Crystal; Symmetry; Case; Theory; Remark; Result; expt.
Ge₂Ga₂S₅; P3̄m1; -; DFT (PBE); -; near-Fermi-level density of states (DOS, window half-width ≈ 0.2 eV) 0.081 states/eV per atom; -
tetragonal perovskite BaTiO₃; -; -; r2SCAN meta-GGA; -; calculated energy band gap 2.27 eV; band gap 3.3 eV (perovskite, approximate)
InTe; Fm-3m; -; r2SCAN meta-GGA; without LO-TO splitting; highest Γ-point phonon frequency 82 cm^-1; -
MgAl₂HfO₆; Pmma; Pmma order with 67% unlike pairs; DFT (PBEsol); doubtful: it includes the strain energy of another functional's geometry; formation energy per atom -3.15 eV/atom; -
Al₃P₂As; Imm2; +0.8% biaxial strain in the (001) plane; DFT-LDA; -; low-frequency dielectric constant 10.9; -
LaMnCo; Imma; -; AM05; -; total magnetic moment per atom 1.10 μB per atom; -
WGePbO₆; P2; at 1 GPa; DFT (PBE); -; calculated min. direct gap 3.372 eV; -
SnSrTi2O6; Amm2; -; revPBE; -; average volume per atom 14.3 Å^3/atom; -
Ba₂CoSi₂O₇; P4̄2₁m; spins alternating (100) planes; DFT (PBEsol); -; average volume per atom 15.2 Å^3/atom; Ba2CoSi2O7 (P-421m): volume 14.85 Å³/atom (293 K, diffraction)
Hf₂ZrTiS₈; P2/m; -3% biaxial strain in the (001) plane; GLLB-SC; -; directionally averaged hole effective mass (harmonic mean) 0.334 mₑ; -
rock-salt NbC; Fm-3m; -; r²SCAN+rVV10; -; "near-Fermi-level density of states (DOS, window half-width ≈ 0.2 eV) 0.351 states/eV per atom; mean carrier speed at the Fermi energy 8.494 10⁵ m/s"; -
rutile (TiO₂); -; +4.5% shear strain between [100] and [001]; DFT (PBEsol); without LO-TO splitting; highest Γ-point phonon frequency 794 cm^-1; unstrained TiO2 (rutile, P42/mnm): highest zone-centre phonon 826 cm⁻¹ (single crystal, B2g mode)